DFT results

[HSE03] wurtzite mercuric telluride (P6_3mc): calculated band-gap energy = 0.00 eV [measured: HgTe (F-43m): band gap = 0 eV (a semimetal, at an unstated temperature)]
[Stillinger-Weber (force field)] Cd6SeSTe4 (P3), under uniaxial strain of +1.2% in the [1-100] direction: cell volume per atom = 31.4 Å3/atom
[SevenNet-0+D3(BJ) (machine-learned potential)] ordered BiGa0.5In0.5O3 (P-6m2) (remark: without LO-TO splitting): ω_max(Γ) = 609 1/cm
[PBEsol] phenacite-type germanium(IV) nitride, +1.5% isotropic strain within the (0001) plane: mean biaxial stress (tension positive) = 5.969 GPa
[PET-OMat-S (machine-learned potential)] NbMoAs2 (P-6m2): cell volume per atom = 17.0 Å3/atom
[LDA] yavapaiite-type BaMoP2O8, -1% isotropic strain within the (001) plane: magnetization M = 0.17 μB/atom
[r²SCAN] Au3In4Sn2 (P3m1): formation enthalpy = -0.23 eV per atom
[PBE] Mn3PtCu2Sb3 (P3m1) (remark: doubtful: it includes the strain energy of another functional's geometry): formation enthalpy = -0.03 eV per atom
[PET-MAD-S 1.6 (machine-learned potential)] NaInClI (P4/mmm): C44 = 3.36 GPa, VRH Poisson's ratio = 0.337, longitudinal sound velocity vl (polycrystalline) = 2.742 km s⁻¹, aggregate shear-wave velocity VS = 1.359 km s⁻¹, elastic-constant Debye temperature TD = 139.6 K
[PBE] GaAlO3 (I4/mcm): conduction-band effective mass = 0.16 mₑ
[PBEsol+U] MnGeO4 (Cmmm), -1% isotropic strain within the (001) plane: magnetization M = 0.00 μB/atom
[SevenNet-0 (machine-learned potential)] Ge5HfN8 (F-43m) (remark: without LO-TO splitting): ω_max(Γ) = 891 1/cm
[PBEsol] alpha-tantalum metal: C44 = 75.03 GPa, VRH Poisson's ratio = 0.355, longitudinal sound velocity vl (polycrystalline) = 4.188 km s⁻¹, aggregate shear-wave velocity VS = 1.983 km s⁻¹, elastic-constant Debye temperature TD = 255.1 K [measured: C44 = 82.6 GPa (single crystal), Poisson's ratio = 0.35 (bcc, soft annealed), longitudinal speed of sound = 4159 m/s (293 K), transverse speed of sound = 2036 m/s (293 K), Debye temperature = 230 K (bcc, calorimetric)]
[optB88-vdW] HfZrVTe6 (P3m1) (remark: doubtful: it includes the strain energy of another functional's geometry): formation enthalpy = -0.64 eV per atom
[MACE-MPA-0 (machine-learned potential)] ordered W0.25Mo0.75O2 (R-3): bulk modulus = 234 GPa
[PBEsol] ordered K0.5Li0.5Ta0.5Nb0.5O3 (R3) (remark: doubtful): harmonic average of the effective mass of holes over crystal directions = 4.553 mₑ
[LDA] CuZnO2 (P3m1): density of states N(E) averaged over approximately EF ± 0.2 eV = 0.692 states/eV per atom, mean magnitude of the group velocity on the Fermi surface = 2.076 10⁵ m/s
[PBEsol] ordered Ga0.125Al0.875P (Pm), under uniaxial strain of -2% in the [010] direction: cell volume per atom = 20.2 Å3/atom
[PBEsol] Pb2BiTaO6 (Amm2), +3% biaxial strain in the (100) plane: length of lattice vector a = 7.915 Å, lattice constant b = 6.520 Å, c = 6.712 Å, crystal density = 8.632 g cm⁻³, mean nearest-neighbour distance = 2.078 Å, shortest Ta–neighbor distance in the first coordination shell = 1.841 Å
[r²SCAN] Sn3Ge3Si6N16 (P1), -1.5% biaxial strain in the (010) plane: length of lattice vector a = 5.886 Å, lattice constant b = 8.178 Å, c = 8.023 Å, crystal density = 4.754 g cm⁻³, mean nearest-neighbour distance = 1.756 Å, shortest Ge–neighbor distance in the first coordination shell = 1.797 Å
[PBEsol] epsilon-Ag3Sn (Pmmn), +1.2% isotropic strain within the (001) plane: maximum first-shell bond length around tin = 2.995 Å, relative change in the (001) interplanar spacing = -1.372 %
[PBEsol] shandite-type Co3Sn2S2, +1% (0001) biaxial strain, out-of-plane dimension fixed: maximum local spin moment = 0.352 μ_B [measured: unstrained Co3Sn2S2 (rhombohedral shandite, R-3m): ordered moment = 0.3 μB (for Co, earlier transport measurements as cited)]
[LDA] GeSi3 (Fmm2), -2% biaxial strain in the (100) plane: cell volume per atom = 20.6 Å3/atom
[PBEsol] silver(I) telluride (Cmce): formation enthalpy = 0.02 eV per atom [measured: Ag2Te (P21/c): formation enthalpy = -36 kJ/mol, or -0.124 eV/atom (298.15 K)]